DFT-HSE06 gives strontium peroxide in I4/mmm a computed band gap Eg of 4.6 eV. DFT-r2SCAN predicts that ZrTi2Be2B2 in Cmmm has a heat of formation of -0.6 eV/atom. r2SCAN+U gives NaMnF4 in I41md a computed band gap Eg of 2.5 eV. DFT-r2SCAN predicts that BeO3Si in R-3 has a cell volume per atom of 8 Å3/atom. r2SCAN+U gives barium nickel fluoride in C2/c a cell volume per atom of 14 Å3/atom. In the lab, BaNiF4 (Cmc21) shows a volume of 14.59 Å³/atom (296 K, diffraction). r2SCAN+rVV10 predicts that L21 GeMnRh2 has a D_calc of 10.17 g/cc, an energy above the convex hull of competing phases of -20 meV per atom, a cohesive energy (E_coh) of 5.39 eV/atom and a total DOS at the Fermi energy of 0.28 per eV per atom. r2SCAN+rVV10 predicts that C2O6RbV in R-3m has a magnetic moment of 0.0 μB per atom. DFT-PBE predicts that LaMnCo4 in Cmmm has a D_calc of 7.79 g/cc, an energy above the convex hull of competing phases of 59 meV per atom, a cohesive energy (E_coh) of 4.69 eV/atom and a total DOS at the Fermi energy of 1.15 per eV per atom. r2SCAN with independent particles and HSE06's gap, at long wavelengths predicts that Na5VO4(SO4) in P21 (gap: HSE06, wavelength: 589, thickness: 500) has a zero-frequency IPA refractive index n(0) of 1.58 and a long-wavelength birefringence in the independent-particle approximation of 0.009. r2SCAN+rVV10 predicts that F6In2Si in Fm-3m has an incompressibility of 27 GPa. DFT-HSE06 gives KTaSe3 (potassium tantalum selenide) in C222_1 a cell volume per atom of 29 Å3/atom. DFT-PBE gives the Ca-Gd-Mg compound CaGdMg2 in Fm-3m an incompressibility of 31 GPa.